Simulation summary

Within HSE06, IrPd2AgO6 (iridium palladium silver oxide) (R3, #146) (at the lattice parameters of IrNi2AgO6) is found to have a mean density of states in a window of roughly ±0.2 eV centred on EF of 0.198 states/eV per atom.
intermetallic CoPd (P3m1, #156) was studied in optB88-vdW, where its mean density of states in a window of roughly ±0.2 eV centred on EF equals 0.924 states/eV per atom, its Fermi velocity averaged over the Fermi surface equals 3.482 10⁵ m/s, its spin polarisation near the Fermi level equals -59.38 % and its maximum local spin moment equals 1.765 μ_B. When CoPd (alloy, Fm-3m) is measured, the ordered moment is 2 μB (for Co, neutron diffuse scattering).
Co2TaSi2 (cobalt tantalum silicide) (I4/mmm, #139) was studied in SG4, where its mean density of states in a window of roughly ±0.2 eV centred on EF equals 0.468 states/eV per atom.
A 2D sheet of Ge2S3Te was studied in WC, where its mean density of states in a window of roughly ±0.2 eV centred on EF equals 0.244 states/eV per atom.
Within SCAN, V2Pt3 (I4/mmm) is found to have a mean density of states in a window of roughly ±0.2 eV centred on EF of 0.614 states/eV per atom.
Ti4N5 (titanium nitride) (I4/m, #87) was studied in PBEsol, where its mean density of states in a window of roughly ±0.2 eV centred on EF equals 0.222 states/eV per atom.
Within SCAN, Sc5As4Se (Immm, #71) is found to have a mean density of states in a window of roughly ±0.2 eV centred on EF of 0.198 states/eV per atom.
Within r2SCAN, intermetallic Mn2Fe3Tl4 (P-3m1, #164) (at 12 GPa) is found to have a mean density of states in a window of roughly ±0.2 eV centred on EF of 0.517 states/eV per atom, a spin polarisation near the Fermi level of -40.78 % and a maximum local spin moment of 3.699 μ_B.
Hf4TaC5 (hafnium tantalum carbide) (I4/m, #87) was studied in AM05, where its mean density of states in a window of roughly ±0.2 eV centred on EF equals 0.185 states/eV per atom.
intermetallic MgAu5 (P-62m, #189) was studied in LDA, where its mean density of states in a window of roughly ±0.2 eV centred on EF equals 0.277 states/eV per atom.
LaTi2B2 (lanthanum titanium boride) (I4/mmm, #139) was studied in r2SCAN, where its mean density of states in a window of roughly ±0.2 eV centred on EF equals 0.610 states/eV per atom.
Within PBEsol, CrCo2Ge (chromium cobalt germanide) (P4/mmm, #123) (under biaxial strain of +0.8% in the (110) plane) is found to have a mean density of states in a window of roughly ±0.2 eV centred on EF of 0.512 states/eV per atom, a Fermi velocity averaged over the Fermi surface of 2.349 10⁵ m/s, a spin polarisation near the Fermi level of 89.50 %, a maximum local spin moment of 1.959 μ_B, a strain energy of 1.112 meV atom⁻¹ and a mean biaxial stress (tension positive) of 2.113 GPa.
intermetallic Fe4Co (C2/m, #12) was studied in LDA, where its mean density of states in a window of roughly ±0.2 eV centred on EF equals 0.907 states/eV per atom, its spin polarisation near the Fermi level equals 10.90 % and its maximum local spin moment equals 2.358 μ_B.
IrPdGe (iridium palladium germanide) (P4/nmm, #129) (under biaxial strain of +1% in the (100) plane) was studied in LDA, where its mean density of states in a window of roughly ±0.2 eV centred on EF equals 0.658 states/eV per atom.
Within LAK, Mg3TiRh4 (P4/mmm) (+2.4% uniaxial strain along [001]) is found to have a mean density of states in a window of roughly ±0.2 eV centred on EF of 0.346 states/eV per atom.
Li2CaAg2As2 (lithium calcium silver arsenide) (R-3m, #166) (uniaxially strained by -0.75% along [0001]) was studied in mBEEF, where its mean density of states in a window of roughly ±0.2 eV centred on EF equals 0.086 states/eV per atom, its strain energy equals 0.353 meV atom⁻¹ and its σ (uniaxial, tension positive) equals -0.655 GPa.
Within mBEEF, Mn2Ag3Al (P4mm) is found to have a mean density of states in a window of roughly ±0.2 eV centred on EF of 0.404 states/eV per atom, a spin polarisation near the Fermi level of -21.25 % and a maximum local spin moment of 4.116 μ_B.
Within HSE06, Ir3Pt2Al5 (P4/mmm) (+1% biaxial strain in the (001) plane) is found to have a mean density of states in a window of roughly ±0.2 eV centred on EF of 0.179 states/eV per atom.
Within LDA, intermetallic PtCoCu2Al6 (P3m1, #156) is found to have a mean density of states in a window of roughly ±0.2 eV centred on EF of 0.234 states/eV per atom.
Within TASK, intermetallic Pd3Au3In2 (Pmmm, #47) (uniaxial [001] strain of -1.5%, laterally clamped) (remark: doubtful: the k-mesh, or the interpolation on it, may be too coarse) is found to have a mean density of states in a window of roughly ±0.2 eV centred on EF of 0.336 states/eV per atom.
Z phase (NbCrN) (uniaxially strained by +1% along [110]) was studied in PBEsol, where its mean density of states in a window of roughly ±0.2 eV centred on EF equals 0.391 states/eV per atom, its strain energy equals 2.114 meV atom⁻¹ and its σ (uniaxial, tension positive) equals 6.371 GPa.
Within WC, white tin (Sn) (uniaxially strained by +2.4% along [001]) is found to have a mean density of states in a window of roughly ±0.2 eV centred on EF of 0.475 states/eV per atom and a Fermi velocity averaged over the Fermi surface of 12.44 10⁵ m/s.
Within PBEsol, intermetallic NiPt (Amm2, #38) (uniaxially strained by -0.5% along [001]) is found to have a mean density of states in a window of roughly ±0.2 eV centred on EF of 1.654 states/eV per atom, a spin polarisation near the Fermi level of -62.28 %, a maximum local spin moment of 0.787 μ_B, a strain energy of 0.211 meV atom⁻¹ and a σ (uniaxial, tension positive) of -1.137 GPa. When unstrained Ni0.5Pt0.5 (alloy, Fm-3m) is measured, the ordered moment is 0.28 μB (for Ni, magnetic diffuse neutron scattering).
Within HSE06, intermetallic HfIr5Sn4 (P4/mmm, #123) (remark: doubtful) is found to have a mean density of states in a window of roughly ±0.2 eV centred on EF of 0.342 states/eV per atom.
HgTcF6 (mercury technetium fluoride) (C2/m, #12) (strained +2.25% in shear between [001] and [010]) was studied in rev-vdW-DF2 (remark: doubtful: the average over energy may be far from the value at the Fermi level itself, and can even change the other way), where its mean density of states in a window of roughly ±0.2 eV centred on EF equals 1.460 states/eV per atom.
intermetallic RuPtCu2Al2 (Fmm2, #42) was studied in HSEsol, where its mean density of states in a window of roughly ±0.2 eV centred on EF equals 0.342 states/eV per atom.
intermetallic Sc2CoAl (P4/mmm, #123) was studied in r2SCAN, where its mean density of states in a window of roughly ±0.2 eV centred on EF equals 0.459 states/eV per atom, its Fermi velocity averaged over the Fermi surface equals 4.246 10⁵ m/s, its spin polarisation near the Fermi level equals 12.18 %, its polycrystalline shear modulus in the Voigt-Reuss-Hill approximation equals 48.85 GPa, its aggregate Young's modulus Y (VRH) equals 123.1 GPa and its single-crystal elastic constant C11 equals 139.1 GPa.
LuSc2ZnN (P4/mmm) was studied in PBEsol+U+D3(BJ), where its mean density of states in a window of roughly ±0.2 eV centred on EF equals 0.852 states/eV per atom, its polycrystalline shear modulus in the Voigt-Reuss-Hill approximation equals 82.55 GPa, its aggregate Young's modulus Y (VRH) equals 200.0 GPa, its single-crystal elastic constant C11 equals 224.6 GPa, its single-crystal elastic constant C12 equals 79.74 GPa and its single-crystal elastic constant C13 equals 44.01 GPa.
intermetallic Mn2Fe3Pd2Ni3 (P4/mmm, #123) was studied in PBEsol, where its mean density of states in a window of roughly ±0.2 eV centred on EF equals 0.811 states/eV per atom, its spin polarisation near the Fermi level equals -45.84 % and its maximum local spin moment equals 3.398 μ_B.
intermetallic ZrCoZn5 (P4/mmm, #123) was studied in PBEsol+SOC, where its mean density of states in a window of roughly ±0.2 eV centred on EF equals 0.686 states/eV per atom.
TiNbAlC (titanium niobium aluminum carbide) (P-3m1, #164) was studied in LDA, where its mean density of states in a window of roughly ±0.2 eV centred on EF equals 0.298 states/eV per atom.
Within MS-B86bl, intermetallic NiCuAl2 (Imm2, #44) ((001) plane strained biaxially by +3%, remaining dimensions unchanged) is found to have a mean density of states in a window of roughly ±0.2 eV centred on EF of 0.397 states/eV per atom and a Fermi velocity averaged over the Fermi surface of 6.548 10⁵ m/s.